With r2SCAN, we obtain for the neutral O_i defect in cubic perovskite barium zirconate (40-atom cell) a largest shift of a host atom of 0.713 Å.
With PBEsol, we obtain for the (11-20) face of ZrFeSb (P63mc, hexagonal) (10.8 Å film) (remark: doubtful) a work function of 4.1 eV.
With r2SCAN+rVV10, we obtain for Ga substituting for Pb in Rb2PbO3 (Pnma) (1 in 4) a net spin moment of the cell of 1 μB and a largest spin moment on one atom of 0.688 μB.
With r2SCAN+SOC, we obtain for the (100) surface of SrAuCuGe2 (I-4m2) (6.5 Å film) a computed band gap of 0.0 eV.
With PBEsol, we obtain for Hf3TaNb2C6 (C2/m, monoclinic) an elastic Debye temperature of 625.2 K.
With HSE06, we obtain for La2AsBi (R-3m, rhombohedral) a computed band gap of 0.0 eV.
With PBEsol, we obtain for In2Al3Sb5 (I-4m2) a formation energy of -0.1 eV per atom.
Calculations on the S_As defect in β-arsenic telluride (R-3m, rhombohedral) (1 in 14) with SCAN (remark: doubtful: it includes the strain energy of another functional's geometry) yield a substitution energy of 1.0 eV.
Calculations on silicon disulfide (SiS2) (P21/c, monoclinic) with r2SCAN+D3(BJ) yield a lattice constant a of 6.194 Å, a lattice constant b of 7.798 Å, a lattice constant c of 5.841 Å, a density of 2.237 g/cm³, a mean distance to the nearest neighbour of 2.128 Å and a β of the conventional cell of 104.0 °. As measured, SiS2 (orthorhombic, Ibam) has a density of 2.02 g/cm³.
With PBEsol, we obtain for the Zn_Al defect in YAlGeO5 (Pbam, orthorhombic) (1 in 4) a computed widest gap near the Fermi level of 3.127 eV and a computed gap between filled and empty levels of 0.000 eV.
Calculations on the (110) face of Ti3Pt5 (P4/mmm, tetragonal) (7.0 Å film) with PBEsol (remark: doubtful) yield a density of states within about 0.2 eV of the Fermi level of 0.491 states/eV per atom.
With HSE06, we obtain for the P_O defect (3-fold site) in fergusonite lutetium niobate (C2/c, monoclinic) (1 in 16) a substitution energy of 7.8 eV.
With PET-OMat-S (machine-learned potential), we obtain for the (100) face of MgMnPd6 (I4mm, tetragonal) (9.7 Å film) a surface energy of 1.4 J/m².
Calculations on Ni2CuAl4 (R3m, rhombohedral) with r2SCAN yield a lattice constant a of 2.747 Å, a lattice constant c of 42.52 Å, a density of 5.177 g/cm³, a mean distance to the nearest neighbour of 2.464 Å and a shortest distance between two atoms of 2.418 Å.
With HSE06, we obtain for As substituting for Te in Mg2SiTe4 (I-42m) (1 in 20) a substitution energy of 1.3 eV.
With r2SCAN, we obtain for the (001) face of HfIn2 (I41/amd, tetragonal) (6.7 Å film) a density of states within about 0.2 eV of the Fermi level of 0.500 states/eV per atom.
With r2SCAN, we obtain for Cd3Zn4S4Se3 (R3m, rhombohedral) a lattice constant a of 4.025 Å and a lattice constant c of 69.88 Å.
With MS1, we obtain for the (10-10) face of AgCrTe2 (R-3m, rhombohedral) (3.4 Å film) a magnetic moment of 0.8 μB per atom.
Calculations on TaNi2Si2 (Fmmm, orthorhombic) with LDA yield a volume of 12 Å³ per atom.
Calculations on K4BeP2 (R-3m) with HSE06 yield a volume of 32 Å³ per atom. Experiment gives it a volume of 32.36 Å³/atom (diffraction).
Calculations on the S_Se defect in ordered YTe0.5Se0.5 (P63/mmc, hexagonal) (1 in 8) with r2SCAN yield a density of states within about 0.4 eV of the Fermi level of 0.350 states/eV per atom.
Calculations on TaW (P-1) with PBEsol yield a density of states within about 0.4 eV of the Fermi level of 0.701 states/eV per atom.
With r2SCAN-L, we obtain for TiTaWMo (F-43m, cubic) a density of states within about 0.4 eV of the Fermi level of 1.227 states/eV per atom.
Calculations on MnCo (Pmma, orthorhombic) with HSE06 yield a density of states within about 0.4 eV of the Fermi level of 0.495 states/eV per atom.